DFT results

At the PBEsol level, Fe3Mn2Pt4Ni3 (P2/m) (remark: not the ground state) shows a volume of 13 Å³ per atom.
At the MACE-MPA-0 (machine-learned potential) level, Ni9Al2Si (P4/mmm) (at a pressure of 1.5 GPa) shows a volume of 11 Å³ per atom.
According to r2SCAN, BaSrRhSi (R3m) has a volume of 34 Å³ per atom.
At the vdW-DF2 level, LaMo2Si2C (P4/mmm) shows a volume of 18 Å³ per atom.
Measurements on ScPO4 (I41/amd) find a volume of 10.43 Å³/atom (diffraction). According to r2SCAN, scandium orthophosphate (Cmcm) has a volume of 12 Å³ per atom.
According to SOGGA, ordered In0.8Ga0.2As0.2Sb0.8 (Imm2) (+1.6% (001) biaxial strain) has a volume of 32 Å³ per atom.
At the EAM (force field) level, TaTiMoPd (P4mm) shows a volume of 17 Å³ per atom.
According to MACE-MPA-0 (machine-learned potential), YZr7 (Immm) has a volume of 24 Å³ per atom.
At the rVV10 level, ordered In0.25Al0.625Ga0.125Te0.5S0.5 (Cm) (+1.2% (100) biaxial strain) shows a volume of 28 Å³ per atom.
According to PBEsol, Sc4RhCo2Ag (R-3m) has a volume of 16 Å³ per atom.
According to r²SCAN+D3(BJ), AgHgS (Ima2) has a volume of 25 Å³ per atom.
At the PBEsol level, PbZnTe2 (I-42d) shows a volume of 36 Å³ per atom.
At the PET-MAD-S 1.6+D3(BJ) (machine-learned potential) level, LiCaCl3 (Cmc21) shows a volume of 22 Å³ per atom.
According to GAM, ordered In0.8Ga0.2Sb0.4As0.6 (Cm) (+0.5% (100) biaxial strain) has a volume of 33 Å³ per atom.
At the PBEsol level, ordered Cs0.2Na0.8Cl (Immm) shows a volume of 26 Å³ per atom.
At the r2SCAN level, BeCd6Te7 (R3) shows a volume of 33 Å³ per atom.
According to PBEsol, ordered In0.5Al0.5P0.25Sb0.75 (R3m) has a volume of 30 Å³ per atom.
According to r2SCAN, ordered Cd0.875Hg0.125Se0.125Te0.875 (R3m) has a volume of 34 Å³ per atom.
At the PET-OMat-S (machine-learned potential) level, ordered TiP0.5Sb0.5 (P63/mmc) (-1% strain applied along the [11-20] axis) shows a volume of 18 Å³ per atom.
At the optB88-vdW level, Sn3Bi4 (P-43m) (at a pressure of 2 GPa) shows a volume of 36 Å³ per atom.
According to MS-PBEl, TiRu5Al4 (P4/mmm) (at a pressure of 2.5 GPa) has a volume of 13 Å³ per atom.
According to r2SCAN, Na5H4F (R-3m) (+1% (0001) biaxial strain) has a volume of 13 Å³ per atom.
At the r²SCAN+rVV10 level, YTiNi (Pnma) shows a volume of 19 Å³ per atom.
In experiments on TaCo2 (Fd-3m) at ambient pressure, the volume is 12.59 Å³/atom (diffraction). At the PBEsol level, TaCo2 (Fd-3m) (at a pressure of 6 GPa) shows a volume of 12 Å³ per atom.
At the PET-MAD-S 1.6 (machine-learned potential) level, Ag2CuAlSe4 (I-4) shows a volume of 24 Å³ per atom.
At the r²SCAN+D3(BJ)-ATM+SOC level, Ti3Mo4 (I4/mmm) shows a volume of 16 Å³ per atom.
At the HSE06 level, MgSnPSb (I212121) shows a volume of 29 Å³ per atom.
According to HSEsol, Y3Pd2In3 (P-62m) (-1.6% (0001) biaxial strain) has a volume of 22 Å³ per atom.
According to rMS-RPBEl, U2Nb (P6/mmm) has a volume of 18 Å³ per atom.
According to HSE06, CsNa2SbSe4 (I-42m) (+1.6% strain applied along the [100] axis) has a volume of 35 Å³ per atom.
According to vdW-DF3-opt1, Sr2Pd4As3 (I-4m2) (+1% biaxial strain in the (001) plane) has a volume of 21 Å³ per atom.
According to PET-OMat-S (machine-learned potential), La4PtO8 (Cmmm) (at a pressure of 1.5 GPa) has a volume of 15 Å³ per atom.